Calculated properties

- Ti6GaSi (Pm-3): r2SCAN (remark: doubtful) resistivity ρ at 300 K 119.6 μΩ·cm
- β-cristobalite silica (I-42d): HSE06 atomic volume 15.5 Å3/atom [measured: SiO2 (P3121): volume = 12.56 Å³/atom (diffraction)]
- LuZn2In (Fm-3m): r2SCAN (remark: doubtful: two programs disagree under PBEsol) resistivity ρ at 300 K 18.7 μΩ·cm
- CaHfO3 (calcium hafnate) (R-3): MS-PBEl enthalpy of formation -3.34 eV atom⁻¹ [measured: CaHfO3 (Pnma): formation enthalpy = -425.1 kcal/mol (298 K)]
- anti-Ruddlesden–Popper Ca4As2O (I4/mmm): PBEsol theoretical VBM–CBM gap 1.09 eV
- GaAl3P2Sb2 (P-4m2), -1% uniaxial strain along [001]: r2SCAN average transverse strain 0.317 %
- Pt2AgGa (P4/mmm): PET-OMAD-S (machine-learned potential) enthalpy of formation -0.40 eV atom⁻¹
- zinc-blende magnesium selenide, +1.5% biaxial strain in the (111) plane: r2SCAN atomic volume 26.7 Å3/atom
- zinc-blende gallium arsenide, -1% biaxial strain in the (110) plane: r2SCAN atomic volume 22.4 Å3/atom [measured: unstrained GaAs (F-43m): volume = 22.59 Å³/atom (diffraction)]
- CdZn2In2O6 (R3m), -3% biaxial strain in the (11-20) plane: HSE06 atomic volume 13.1 Å3/atom
- LaY2NO2 (P-3m1), on the lattice of LaSc2NO2: PBEsol (remark: doubtful: the average over energy may be far from the value at the Fermi level itself, and can even change the other way) DOS within ~0.2 eV of EF 0.226 states/eV per atom
- B19 MoPt, -1.6% biaxial strain in the (010) plane: SevenNet-l3i5 (machine-learned potential) E(ε) − E(0) 10.59 meV per atom, average in-plane stress (σxx + σyy)/2 (tensile > 0) -6.798 GPa